formula	symmetry	case	method	remark	result	lab value
Co4 Mn1 Ni3	P-4m2, tetragonal	-	SCAN	-	density of states within about 0.2 eV of the Fermi level 0.700 states/eV per atom; spin polarisation near the Fermi level -52.96 %; largest spin moment on one atom 3.351 μB	-
Ga1 In1 Te2	-	freestanding sheet	r2SCAN	doubtful	hole mass (harmonic mean over directions) 2.151 m_e	-
Cs6OI4	R-3c	-	HSE06@PBE	-	theoretical smallest direct gap 3.229 eV	-
Sn1 Zn1	Pbca, orthorhombic	-	LDA	-	formation energy 0.2 eV per atom	-
Ge1 O4 Zr1	I-4m2, tetragonal	-	LDA	-	theoretical band gap 3.3 eV	-
spinel Ni2GeO4	-	-	r2SCAN	-	lattice constant a 8.227 Å; density 6.061 g/cm³; mean distance to the nearest neighbour 1.862 Å; shortest distance from Ge to its first shell of neighbours 1.786 Å; longest distance from Ge to its first shell of neighbours 1.786 Å	a = 8.22 Å (spinel)
Hf1 S1 Se1	P3m1, trigonal	+3% equibiaxial strain in (0001), other strain components zero	PBE+D3(BJ)	without LO-TO splitting	highest zone-center phonon 285 cm⁻¹	-
Hf1 O6 Pb2 Ti1	P4/mmm, tetragonal	pressurized to 4 GPa	LDA+U	-	hole mass (harmonic mean over directions) 0.423 m_e	-
Ni1 Sb2	Pnnm, orthorhombic	-1% equibiaxial strain in (010)	LDA	-	volume 20 Å³ per atom	unstrained Ni1 Sb2 (Pnnm): volume 20.95 Å³/atom (diffraction)
Ag5 I2 P1 S4	Amm2, orthorhombic	+2% equibiaxial strain in (001), other strain components zero	PET-OMat-S (machine-learned potential)	-	lowest optical phonon at the zone centre (negative if imaginary) 13.31 cm⁻¹	-
Ag2 Zr1	I4/mmm, tetragonal	-	PBEsol	-	volume 18 Å³ per atom	-
W2MoSi6	C222	+0.75% uniaxial strain along [100]	PBEsol	-	volume 13 Å³ per atom	-
Bi2 Mg2 Sr1	P-3m1, trigonal	-	PET-OMat-S (machine-learned potential)	-	elastic constant C44 21.61 GPa; Poisson's ratio (Hill average) 0.234; longitudinal speed of sound in a polycrystal 3.230 km/s; transverse speed of sound in a polycrystal 1.903 km/s; elastic Debye temperature 196.0 K	-
In1 Nb1 O8 Ta1 Y1	P2, monoclinic	-	r2SCAN	-	hole mass (harmonic mean over directions) 1.930 m_e	-
Al4 Cu1 Ru1	I422, tetragonal	+1% uniaxial deformation along [110]	SevenNet-l3i5 (machine-learned potential)	-	volume 16 Å³ per atom	-
Hf1 Mg2 O6 Si1	R3, rhombohedral	-	PBEsol	-	electron effective mass 0.58 electron masses	-
S4 Se4 Sn3 V1	P-3m1, trigonal	-2% uniaxial deformation along [1-100]	PBE+D3(BJ)	-	lattice constant a 3.607 Å; lattice constant c 23.41 Å; density 5.294 g/cm³; mean distance to the nearest neighbour 2.567 Å; shortest distance from S to its first shell of neighbours 2.554 Å; longest distance from S to its first shell of neighbours 2.582 Å	-
Ga2 In3 Sb5	Cm, monoclinic	-	PBEsol	-	theoretical band gap 0.0 eV	-
Co4GeSi3	R3	+1% biaxial strain in the (0001) plane	GFN1-xTB (tight binding)	-	volume 12 Å³ per atom	-
4H-SiC	-	initial space group P63mc, form 1	PBEsol	-	volume 10 Å³ per atom	SiC (R3m): volume 10.33 Å³/atom (diffraction)
MgZnPI	P3m1	+0.8% biaxial strain in the (0001) plane	PET-OMat-S (machine-learned potential)	without LO-TO splitting	highest zone-center phonon 358 cm⁻¹	-
Al3 As2 P1	P3m1, trigonal	-	LDA	-	theoretical smallest direct gap 2.171 eV	-
Hf1 O4 Si1	P-6m2, hexagonal	-3% equibiaxial strain in (0001)	PBEsol	-	lowest optical phonon at the zone centre (negative if imaginary) -103.1 cm⁻¹; mean electronic relative permittivity 2.251; long-wavelength refractive index (mean over directions) 1.500; birefringence (extraordinary less ordinary index) 0.022	unstrained Hf1 O4 Si1 (phase not stated): electronic permittivity 3.8
wurtzite InAs	P63mc	-	PBEsol	doubtful	shear modulus (Hill average) 24.93 GPa; Young's modulus (Hill average) 65.05 GPa; elastic constant C11 91.50 GPa; elastic constant C12 42.77 GPa; elastic constant C13 30.77 GPa; elastic constant C33 108.7 GPa	InAs (F-43m): shear modulus 28 GPa, Young's modulus 76 GPa (polycrystal)
Cu2Ag5In3	Pm	at 6 GPa	WC	-	volume 17 Å³ per atom	-
Lu1 O2 Rb1	R-3m, rhombohedral	-	PBE	without LO-TO splitting	highest zone-center phonon 470 cm⁻¹	-
Al2 As5 Ga2 In1	Cm, monoclinic	+2% equibiaxial strain in (001), other strain components zero	PBE	doubtful: the gap is so narrow that the bands may be inverted	electron effective mass 0.02 electron masses	-
wurtzite AlN	P63mc, hexagonal	+1.2% uniaxial deformation along [11-20]	WC	-	energy relative to the unstrained cell 1.458 meV/atom; uniaxial stress, positive in tension 3.645 GPa	-
Nb1 S8 Sn2 V1	P2/m, monoclinic	-	PET-OMat-S (machine-learned potential)	doubtful: it includes the strain energy of another functional's geometry	formation energy -0.6 eV per atom	-
Cu4 Ni1	R-3m, rhombohedral	-	PET-OMat-S (machine-learned potential)	-	formation energy 0.0 eV per atom	-
Ga2 S1 Se1	P3m1, trigonal	P3m1 configuration, 33% heteroatomic pairs	PBE+D4	doubtful: it includes the strain energy of another functional's geometry	energy relative to the P-6m2 order with 33% unlike pairs -0.578 meV/atom	-
LiBaBi	P-6m2	-	PET-MAD-S 1.6 (machine-learned potential)	without LO-TO splitting	highest zone-center phonon 318 cm⁻¹	-